DFT-PBEsol predicts that Pb₄GeCSn₂ (Pm) has a N(E) within ~0.2 eV of EF of 0.398 states/eV per atom. DFT-PBEsol gives TaZrN₂ (P3̄m1) (lattice parameters set to ZrMoN₂ values) a N(E) within ~0.2 eV of EF of 0.390 states/eV per atom and a mean magnitude of the group velocity on the Fermi surface of 5.175 10⁵ m/s. DFT-PBE gives InAu (Pm3̄m) a N(E) within ~0.2 eV of EF of 0.433 states/eV per atom and an energy difference ΔE with respect to the P4/mmm phase of -3.68 meV atom⁻¹. DFT-PBEsol gives ZrFe₂BaO₆ (P4/mmm) a N(E) within ~0.2 eV of EF of 0.529 states/eV per atom, an electron spin polarization in an energy window around EF of -63.35 % and a largest on-site spin moment of 2.301 μ_B. DFT (r2SCAN) gives a freestanding sheet of WNbS₄ a N(E) within ~0.2 eV of EF of 0.413 states/eV per atom. LAK predicts that TiCuO₂ (R3m) has a N(E) within ~0.2 eV of EF of 0.492 states/eV per atom and a mean magnitude of the group velocity on the Fermi surface of 3.023 10⁵ m/s. PBEsol+U gives In₂Ti₄CO (P3̄m1) ((0001) biaxial strain, ε = -1.5%) a N(E) within ~0.2 eV of EF of 0.488 states/eV per atom. DFT-PBE gives TaMoS₄ (P6̄m2) a N(E) within ~0.2 eV of EF of 0.389 states/eV per atom. rev-vdW-DF2 predicts that MoTaSTe₃ (P3m1) (+1.5% shear, axes [11̄00] and [0001]) has a N(E) within ~0.2 eV of EF of 0.616 states/eV per atom, an energy difference ΔE with respect to the unstrained lattice of 0.166 meV atom⁻¹ and a shearing stress of 0.156 GPa. rSCAN gives Ni₄CeGe (Cmmm) (remark: doubtful) a N(E) within ~0.2 eV of EF of 1.055 states/eV per atom. WC predicts that NbHfN₂ (P4/mmm) has a N(E) within ~0.2 eV of EF of 0.435 states/eV per atom and a mean magnitude of the group velocity on the Fermi surface of 8.322 10⁵ m/s. DFT-PBE predicts that Bi₃Ga₂In (I4̄m2) ((001) biaxial strain, ε = +1%) has a N(E) within ~0.2 eV of EF of 0.144 states/eV per atom, an energy difference ΔE with respect to the unstrained lattice of 0.958 meV atom⁻¹ and an average in-plane normal stress (+ tensile, − compressive) of 0.438 GPa. DFT-PBEsol gives RhNb (Pmma) a N(E) within ~0.2 eV of EF of 1.022 states/eV per atom and a mean magnitude of the group velocity on the Fermi surface of 4.029 10⁵ m/s. DFT-PBE gives PbSi₃C₂Ge₂ (Cmm2) a N(E) within ~0.2 eV of EF of 0.324 states/eV per atom. DFT-PBE gives BaTiTe3 (P63/mmc) (+1% biaxial strain in the (0001) plane) a N(E) within ~0.2 eV of EF of 0.462 states/eV per atom, an energy difference ΔE with respect to the unstrained lattice of 1.277 meV atom⁻¹ and an average in-plane normal stress (+ tensile, − compressive) of 0.631 GPa. DFT (r2SCAN) gives ReMoS₂Te₂ (P6̄m2) a N(E) within ~0.2 eV of EF of 0.305 states/eV per atom. DFT (r2SCAN) gives B2 GaNi (Pm3̄m) a N(E) within ~0.2 eV of EF of 0.406 states/eV per atom and a mean magnitude of the group velocity on the Fermi surface of 7.680 10⁵ m/s. LAK predicts that GaNiPdCu (F4̄3m) (at 5 gigapascals) has a N(E) within ~0.2 eV of EF of 0.510 states/eV per atom and a mean magnitude of the group velocity on the Fermi surface of 5.784 10⁵ m/s. Measurements on MnCo2Ge (Fm-3m) find an ordered moment of 3.25 μB (for Mn, XMCD). PW91 gives MnCo2Ge (Fm-3m) a N(E) within ~0.2 eV of EF of 0.314 states/eV per atom, a mean magnitude of the group velocity on the Fermi surface of 5.150 10⁵ m/s, an electron spin polarization in an energy window around EF of 98.49 % and a largest on-site spin moment of 2.951 μ_B. optB88-vdW predicts that Co3NiSi4 (R3) has a N(E) within ~0.2 eV of EF of 0.387 states/eV per atom. RPBE gives NbScS₄ (I4̄m2) (at 3 gigapascals) (remark: doubtful) a N(E) within ~0.2 eV of EF of 0.173 states/eV per atom. DFT-PBEsol gives SnPdCu₂ (P2₁/m) ((001)-plane biaxial strain: +1%, cell clamped out of plane) a N(E) within ~0.2 eV of EF of 0.356 states/eV per atom, an energy difference ΔE with respect to the unstrained lattice of 2.515 meV atom⁻¹ and an average in-plane normal stress (+ tensile, − compressive) of 2.966 GPa. LDA (VWN) predicts that AlMn₂Nb (Fm3̄m) has a N(E) within ~0.2 eV of EF of 0.821 states/eV per atom, a mean magnitude of the group velocity on the Fermi surface of 2.240 10⁵ m/s, an electron spin polarization in an energy window around EF of -88.68 % and a largest on-site spin moment of 1.132 μ_B. DFT-PBE gives Hg₂CuAuSi₂ (F222) (at 15 gigapascals) a N(E) within ~0.2 eV of EF of 0.330 states/eV per atom. revTPSS gives RhRu₃ (Pmm2) a N(E) within ~0.2 eV of EF of 0.896 states/eV per atom and a mean magnitude of the group velocity on the Fermi surface of 5.031 10⁵ m/s. LAK predicts that hexagonal close-packed Ir ((0001) biaxial strain, ε = -2%) has a N(E) within ~0.2 eV of EF of 1.123 states/eV per atom, an energy difference ΔE with respect to the unstrained lattice of 21.61 meV atom⁻¹ and an average in-plane normal stress (+ tensile, − compressive) of -12.07 GPa. DFT (r2SCAN) gives Na₂NI (P6̄m2) (lattice parameters set to Na₂NBr values) a N(E) within ~0.2 eV of EF of 0.376 states/eV per atom. PBE+D3(BJ) gives NaSb (Fm3̄m) a N(E) within ~0.2 eV of EF of 1.036 states/eV per atom and a mean magnitude of the group velocity on the Fermi surface of 5.365 10⁵ m/s. DFT-PBE gives NiCoRuGe₆ (P3m1) a N(E) within ~0.2 eV of EF of 0.446 states/eV per atom. DFT-PBEsol predicts that MnB₂VO₆ (R3̄) has a N(E) within ~0.2 eV of EF of 0.436 states/eV per atom, an electron spin polarization in an energy window around EF of 100 % and a largest on-site spin moment of 4.109 μ_B. DFT-PBEsol predicts that Sn₂Zn₃Pt₃ (Pmm2) (uniaxial [100] strain of +2%, laterally clamped) has a N(E) within ~0.2 eV of EF of 0.294 states/eV per atom, an energy difference ΔE with respect to the unstrained lattice of 2.604 meV atom⁻¹ and a tension-positive uniaxial stress of 2.665 GPa. DFT (r2SCAN) gives LiInO (P4/mmm) ((110)-plane biaxial strain: +1.6%, cell clamped out of plane) a N(E) within ~0.2 eV of EF of 0.124 states/eV per atom.